Task: estimate the revPBE+D3 result for Hg₃SSeTe (space group #156).
Answer: volume per atom 28.8 Å³/atom

Q: What does MACE-MPA-0 (machine-learned potential) give for TiAl<sub>2</sub> (space group Immm) (remark: doubtful: it relaxed to a cell whose proportions differ from the given one's by over 8%)?
A: The volume per atom is 16.2 Å³/atom.
Experimentally, TiAl2 (Cmmm) has a volume of 16.09 Å³/atom (diffraction).